{"formula": "K5AgO2Te", "sg": "P4/mmm", "xc": "MACE-MPA-0 (machine-learned potential)", "Voigt–Reuss–Hill shear modulus [GPa]": 10.90, "E_Hill [GPa]": 28.24, "elastic constant C11 [GPa]": 41.41, "elastic constant C12 [GPa]": 7.83, "elastic constant C13 [GPa]": 15.18, "elastic constant C33 [GPa]": 50.93}
{"formula": "Ni2GaS3", "sg": "Cm", "case": "chemically ordered, Cm", "xc": "DFT (r2SCAN)", "mass density [g cm⁻³]": 4.777, "average distance from each atom to its closest neighbor [Å]": 2.178, "unit-cell parameter a [Å]": 6.217, "unit cell dimension b [Å]": 10.72, "lattice parameter c [Å]": 6.155, "conventional unit cell angle β [deg]": 106.3}
{"formula": "Sb2S3", "sg": "P21/m", "xc": "DFT-PBEsol", "computed band gap Eg [eV]": 1.00, "measured": "Sb2S3 (Pnma): band gap 1.62 eV"}
{"formula": "scheelite LuNbO4", "sg": "I4_1/a", "case": "+2.4% biaxial (001) strain at constant perpendicular cell length", "xc": "DFT-PBEsol", "remark": "doubtful: two programs disagree under PBEsol", "strain energy Es [meV atom⁻¹]": 15.30}
{"formula": "Ru3CoAgAl4", "sg": "Fmm2", "case": "+3.6% biaxial strain in the (001) plane", "xc": "PBEsol+DMFT", "maximum PM-phase persistent d-shell moment [μ_B]": 1.488, "maximum equal-time d-shell moment [μ_B]": 1.813, "quasiparticle mass enhancement": 1.988}
{"formula": "theta-TaN", "sg": "P-6m2", "case": "-3.6% biaxial (10-10) strain at constant perpendicular cell length", "xc": "MACE-MPA-0 (machine-learned potential)", "strain energy Es [meV atom⁻¹]": 97.78, "average in-plane stress (tensile positive) [GPa]": -44.34}
{"formula": "Zr2PtPd3Si4", "sg": "P-4m2", "xc": "DFT (r2SCAN)", "heat of formation [eV per atom]": -0.78}
{"formula": "Ba3ZnAs2O", "sg": "P4/mmm", "case": "P = 2 GPa", "xc": "DFT (LDA)", "average electron effective mass [m_e]": 0.24}
{"formula": "In3AsSb2", "sg": "Cm", "xc": "DFT-PBEsol", "mass density [g cm⁻³]": 7.346, "average distance from each atom to its closest neighbor [Å]": 2.872, "unit-cell parameter a [Å]": 6.455, "unit cell dimension b [Å]": 5.730, "lattice parameter c [Å]": 8.344, "conventional unit cell angle β [deg]": 103.8}
{"formula": "CsFeI2Br", "sg": "C2/m", "case": "collinear up-up-down state", "xc": "mTASK", "highest spin moment of any atom [μ_B]": 3.638}
{"formula": "C4H8N10O8", "sg": "P-1", "case": "(001)-plane biaxial strain: +1.5%", "xc": "r²SCAN+D3(BJ)", "unit-cell parameter a [Å]": 5.845, "unit cell dimension b [Å]": 7.402, "lattice parameter c [Å]": 8.039, "mass density [g cm⁻³]": 1.874, "average distance from each atom to its closest neighbor [Å]": 1.198, "shortest bond length from H to its first coordination sphere [Å]": 1.020, "measured": "C4H8N10O8 (P-1): a = 5.769, b = 7.321, c = 8.406 Å (single crystal, 296 K, single-crystal X-ray diffraction, on the paper's own axes)"}
{"formula": "Ir3CuAl6", "sg": "P3m1", "case": "(0001)-plane biaxial strain: +1%", "xc": "DFT-PBEsol", "electronic density of states near the Fermi level (within about 0.2 eV) [states/eV per atom]": 0.419, "strain energy Es [meV atom⁻¹]": 2.736, "average in-plane stress (tensile positive) [GPa]": 2.882}
{"formula": "RhCo4Ga5", "sg": "P4/mmm", "xc": "hybrid DFT (HSE06)", "computed band gap Eg [eV]": 0.00}
{"formula": "Cs2CdPH", "sg": "P2_1/m", "xc": "HSE12s", "strong-absorption onset (α = 10 μm⁻¹) [eV]": 2.426, "reflectance at 589 nm [%]": 21.43, "RI at 589 nm": 2.724, "imaginary part of the refractive index at 589 nm": 0.007, "RI at 193 nm": 1.740, "imaginary part of the refractive index at 193 nm": 1.234}
{"formula": "Cu4CoSi2S7", "sg": "C2", "xc": "mBJ", "remark": "not the ground state", "highest spin moment of any atom [μ_B]": 2.517}
{"formula": "Au3Cu", "sg": "Pm-3m", "case": "(111)-plane biaxial strain: +2%", "xc": "PET-MAD-S 1.6 (machine-learned potential)", "mean atomic volume [Å³ per atom]": 16.5, "measured": "unstrained Au3Cu (Pm-3m): volume 15.76 Å³/atom (diffraction)"}
{"formula": "SeO2", "sg": "P212121", "case": "at 1 GPa", "xc": "PET-OMAD-S+D3(BJ) (machine-learned potential)", "mean atomic volume [Å³ per atom]": 13.3, "measured": "SeO2 (P42/mbc) at ambient pressure: volume 14.58 Å³/atom (139 K, diffraction)"}
{"formula": "Sr3MgO4", "sg": "Pm-3m", "xc": "DFT-PBEsol", "Voigt–Reuss–Hill shear modulus [GPa]": 65.46, "E_Hill [GPa]": 161.7, "elastic constant C11 [GPa]": 200.8, "elastic constant C12 [GPa]": 52.13, "elastic constant C44 [GPa]": 60.13}
{"formula": "C10H12N2O8S2", "sg": "P-1", "xc": "HSE06+D3", "mean atomic volume [Å³ per atom]": 10.3, "measured": "volume 10.53 Å³/atom (diffraction)"}
{"formula": "half-Heusler TiNiSn", "sg": "F-43m", "xc": "DFT-PBEsol", "remark": "without LO-TO splitting", "top zone-centre optical mode [cm-1]": 254, "measured": "highest zone-centre phonon 255 cm⁻¹ (Raman spectroscopy)"}
{"formula": "BAl3P3As", "sg": "P3m1", "xc": "hybrid DFT (HSE06)", "elastic constant C33 [GPa]": 234.2, "elastic constant C44 [GPa]": 43.74, "ν_VRH": 0.262, "Vickers hardness predicted by an empirical model [GPa]": 8.053, "longitudinal sound velocity vl (polycrystalline) [km/s]": 7.598, "transverse sound velocity vt of the polycrystalline aggregate [km/s]": 4.314}
{"formula": "LiSr2AgO4", "sg": "P4/mmm", "xc": "DFT (LDA)", "mean atomic volume [Å³ per atom]": 13.2}
{"formula": "ordered RbAu3Sn0.5Ge0.5", "sg": "R3m", "xc": "DFT (LDA)", "remark": "doubtful: it includes the strain energy of another functional's geometry", "heat of formation [eV per atom]": -0.15}
{"formula": "LaYFe2CGe2", "sg": "Cm", "case": "ε_[100] = -0.5%, uniaxial", "xc": "DFT (r2SCAN)", "mean atomic volume [Å³ per atom]": 17.1}
{"formula": "Co4NiAl3", "sg": "P4mm", "case": "shear strain of +3.38% between the [001] and [100] directions", "xc": "PBEsol+DMFT", "maximum PM-phase persistent d-shell moment [μ_B]": 1.150, "maximum equal-time d-shell moment [μ_B]": 1.708, "quasiparticle mass enhancement": 2.934}
{"formula": "thiourea (CH4N2S)", "sg": "Pnma", "case": "P = 4.5 GPa", "xc": "rVV10", "mean atomic volume [Å³ per atom]": 8.7, "measured": "CH4N2S (Pnma) at ambient pressure: volume 11.27 Å³/atom (diffraction)"}
{"formula": "InB4N3P2", "sg": "R3m", "xc": "DFT (r2SCAN)", "mean atomic volume [Å³ per atom]": 10.1}
{"formula": "RuPtCu2Al2", "sg": "Fmm2", "xc": "hybrid DFT (HSE06)", "mean atomic volume [Å³ per atom]": 14.1}
{"formula": "CuGaO2", "sg": "Pna21", "case": "-2.4% uniaxial strain along [001]", "xc": "DFT (r2SCAN)", "unit-cell parameter a [Å]": 5.385, "unit cell dimension b [Å]": 6.589, "lattice parameter c [Å]": 5.311, "mass density [g cm⁻³]": 5.826, "average distance from each atom to its closest neighbor [Å]": 1.877, "shortest bond length from O to its first coordination sphere [Å]": 1.848, "measured": "CuGaO2 (Pna21): a = 5.46, b = 6.61, c = 5.274 Å (293 K, diffraction, on the paper's own axes); unstrained CuGaO2 (R-3m): density 6.034 g/cm³ (X-ray)"}
{"formula": "C7H6FN3O4S2", "sg": "P1", "case": "(001)-plane biaxial strain: -1.2%", "xc": "HSE06+D3", "remark": "doubtful", "harmonic mean of the directional hole effective masses [m_e]": 5.406}
{"formula": "cubic perovskite PbVO3", "case": "at the lattice parameters of BaVO3", "xc": "DFT (r2SCAN)", "computed band gap Eg [eV]": 0.00}
{"formula": "ordered MoTa0.5Nb0.5As3", "sg": "Cm", "case": "P = 3 GPa", "xc": "DFT-PBEsol", "computed band gap Eg [eV]": 0.00}